Calculated properties

## AlGa5N6 [R3]
DFT-PBEsol results
computed smallest direct gap: 2.258 eV

## Br3I3Sc2 [R3]
r2SCAN+D3(BJ) results
remark: doubtful: it includes the strain energy of another functional's geometry
formation energy: -1.94 eV/atom

## AlB2Ga3N6 [Cm]
r2SCAN+D3(BJ) results
remark: doubtful
hole mass (harmonic mean over directions): 0.740 m_e

## B2CoFe3 [Fmm2]
PET-OMat-S (machine-learned potential) results
volume: 8.9 Å³/atom

## MgO3Zn2 [Cm]
DFT-PBE results
lattice constant a: 11.94 Å
lattice constant b: 3.297 Å
lattice constant c: 7.747 Å
density: 4.561 g/cm³
mean distance to the nearest neighbour: 1.994 Å
β of the conventional cell: 104.2 °

## MgO2Sn [Imma], (001) plane strained biaxially by +2%
vdW-DF-C09 results
volume: 16.7 Å³/atom

## niccolite (nickel monoarsenide), pressurized to 5 GPa
DFT (LDA) results
density of states within about 0.2 eV of the Fermi level: 0.511 states/eV per atom

## potassium iodide (KI) [Fm-3m], pressurized to 4.5 GPa
r2SCAN+D3(BJ) results
volume: 35.3 Å³/atom
measured: KI (Fm-3m) at ambient pressure: volume 44.09 Å³/atom (diffraction)

## Ni5Pd2PtSi8 [Pm]
PET-OMat-S (machine-learned potential) results
volume: 13.3 Å³/atom

## AlAuNi6 [P4/mmm]
PET-OMat-S (machine-learned potential) results
formation energy: -0.17 eV/atom

## Mo3O12W [Pm], (001) plane strained biaxially by -2.4%
rVV10 results
volume: 12.8 Å³/atom

## 2H-GeSi
DFT (r2SCAN) results
computed band gap: 0.66 eV
measured: Si0.5Ge0.5 (alloy, amorphous): optical gap 1.43 eV (film, hydrogenated a-Si,Ge:H, about 50 at.% Ge, magnetron sputtered, Tauc plot)

## Ga4AlPAs4 [R3m], +2% biaxial strain in the (0001) plane, other dimensions held
SevenNet-0+D3(BJ) (machine-learned potential) results
energy relative to the unstrained cell: 8.642 meV/atom
mean in-plane stress, positive in tension: 2.985 GPa

## Heusler Co2FeSn
DFT-PBEsol results
remark: doubtful: the average over energy may be far from the value at the Fermi level itself, and can even change the other way
density of states within about 0.2 eV of the Fermi level: 1.224 states/eV per atom
mean Fermi velocity: 2.005 10⁵ m/s
spin polarisation near the Fermi level: -71.84 %

## Ga2Sb2Se3Te3 [C2/m]
DFT-PBEsol results
volume: 26.8 Å³/atom

## HfTiO4 [I-4m2], -1% biaxial strain in the (100) plane
DFT-PBEsol results
computed smallest direct gap: 2.408 eV